First-principles data

Task: estimate the r2SCAN result for ZrSc3P4 [Cmmm].
Answer: Drude plasma energy ħΩ_p 4.26 eV, rms band velocity at the Fermi level 7.82 ×10⁵ m/s, resistivity–mean free path product (ρλ) 21.4 ×10⁻¹⁶ Ω m², ħω_p,min 4.23 eV, ħω_p (max) 4.30 eV and ρ × λ (best axis) 21.0 ×10⁻¹⁶ Ω m²

Q: What does HSE06 give for Zr2P2O12S [Cc]?
A: The calculated minimum direct band gap is 6.21 eV and the calculated band gap including spin-orbit coupling is 6.15 eV.

Q: What does r2SCAN give for Zn2Rh4TiHf [P4/mmm]?
A: The L* (CIELAB colour) is 71, the color coordinate a* is 16, the b* (CIELAB color) is -7 and the CIELAB chroma is 18.

Task: estimate the r²SCAN+SOC result for Cs3Pb2F7 [I4/mmm].
Answer: spin splitting of the valence band 0.00 meV, VB spin-splitting coefficient α 0.00 eV Å, conduction-band spin splitting 0.00 meV and spin-splitting coefficient α for conduction electrons 0.00 eV Å

Q: What does r2SCAN give for the 237Np Mössbauer spectrum of NpSr2O4 [Pbam]?
A: The Np isomer shift δ (vs. NpAl2) is -7 mm/s.

Task: estimate the r2SCAN result for Ru5Sc2SiB2 [P4/mbm].
Answer: compression modulus 240 GPa

Q: What does r2SCAN give for Al16Pd9La2 [Immm]?
A: The ΔH_f is -0.81 eV/atom.

Q: What does r2SCAN give for NbZrBiO6 [P-31c]?
A: The K/G is 2.17, the longitudinal speed of sound is 5.99 km s⁻¹, the transverse speed of sound is 3.20 km s⁻¹, the Debye sound velocity v_D is 3.57 km s⁻¹, the Debye temperature (Θ_D) is 444 K and the minimal lattice thermal conductivity (k_min) is 1.2 W/(m K).

Task: estimate the r²SCAN+rVV10 result for RhInI6 [C2].
Answer: band center ε_5p − E_VBM of occupied I states -2.01 eV

Q: What does r²SCAN+rVV10 give for C10H18CaCl2N2O4 [P21/c]?
A: The N quadrupolar coupling magnitude is 1.06 MHz, the highest zero-field quadrupole resonance frequency of the N nuclei is 1.04 MHz, the chlorine electric field gradient (V_zz) is -1.78 ×10²¹ V/m², the Cl quadrupolar asymmetry parameter η_Q is 0.73, the Cl quadrupolar coupling magnitude is 3.51 MHz and the highest zero-field quadrupole resonance frequency of the Cl nuclei is 1.90 MHz.

Task: estimate the r2SCAN result for OsPr2NaO6 [P2_1/c].
Answer: highest spin magnetic moment μ_spin in any atom-centred sphere with 4f moments left out 1.37 μB and ΔE (lowest non-altermagnetic order minus lowest altermagnetic order) -0.6 meV per magnetic atom

Q: What does r2SCAN give for Au4CuTi [Pmmm]?
A: The normalized volume derivative of the magnetic moment, (V/M)(dM/dV) is 2.48 and the bulk modulus B is 151 GPa.

Task: estimate the r²SCAN+rVV10 result for SnY2Rb2S6 [C2/m].
Answer: ⟨q_Bader⟩(Rb) 0.82 e, ⟨q_Bader⟩(Y) 2.04 e, ⟨q_Bader⟩(Sn) 1.72 e and ⟨q_Bader⟩(S) -1.24 e

Task: estimate the r²SCAN+rVV10 result for NaCu2HfCl8 [P-1].
Answer: density of states effective mass of holes 6.8 m0, effective valence band density of states (300 K) 4.5e+20 cm⁻³ and separation of the two highest valence bands in the VBM spin channel 0.36 eV

Task: estimate the r²SCAN+rVV10 result for Ag3BO3 [P6_3/mmc].
Answer: interband transition threshold 0.83 eV, solar absorptance α_s (opaque) 83 %, T_vis of a 10 nm film 82 %, width of the photon-energy range with hyperbolic dispersion 0.00 eV and absorptive part ε_2 of the interband dielectric function averaged from 800 to 2500 nm 1.1

Task: estimate the r2SCAN result for YLiCs2F6 [Fm-3m].
Answer: mean atomic volume 17.0 Å³ per atom

Q: What does r2SCAN give for Zr2MgSc [P4mm]?
A: The ΔH_f is 0.01 eV/atom.

Q: What does r²SCAN+U give for LiGe2VO6 [P2_1/c]?
A: The largest local spin moment inside an integration sphere is 1.50 μB and the ΔE (lowest non-altermagnetic order minus lowest altermagnetic order) is -1.2 meV per magnetic atom.
Experimentally, it has an ordered moment of 1.14 μB (for V, roughly, by neutron diffraction).

Q: What does r2SCAN give for Cu8MgSc3 [P3m1]?
A: The Fermi-level DOS projected onto Sc 3d orbitals (per eV per Sc atom) is 1.01 and the Fermi-level DOS projected onto Cu 3d orbitals (per eV per Cu atom) is 0.13.

Task: estimate the r2SCAN result for Rh3Ga2Al [P4/mmm].
Answer: average atomic basin volume of rhodium from Bader analysis 17.9 Å3, average atomic basin volume of gallium from Bader analysis 10.8 Å3 and average atomic basin volume of aluminum from Bader analysis 5.0 Å3

Task: estimate the HSE06 result for In6Sr2BaO12 [P-6].
Answer: calculated minimum direct band gap 3.56 eV and calculated band gap including spin-orbit coupling 3.46 eV

Task: estimate the r2SCAN result for D022-Al3Sc.
Answer: Fermi-level DOS projected onto Sc 3d orbitals (per eV per Sc atom) 0.90 and Fermi-level DOS projected onto Al 3p orbitals (per eV per Al atom) 0.26

Task: estimate the r2SCAN result for In8Zn3Ba3 [Immm].
Answer: ΔH_f -0.38 eV/atom

Task: estimate the r2SCAN result for Sn4RuSr [I4/mcm].
Answer: strontium electric field gradient (V_zz) -6.67 ×10²¹ V/m², Sr quadrupolar asymmetry parameter η_Q 0.00, Sr quadrupolar coupling magnitude 49.2 MHz, highest zero-field quadrupole resonance frequency of the Sr nuclei 8.20 MHz, ruthenium electric field gradient (V_zz) 0.43 ×10²¹ V/m² and Ru quadrupolar asymmetry parameter η_Q 0.00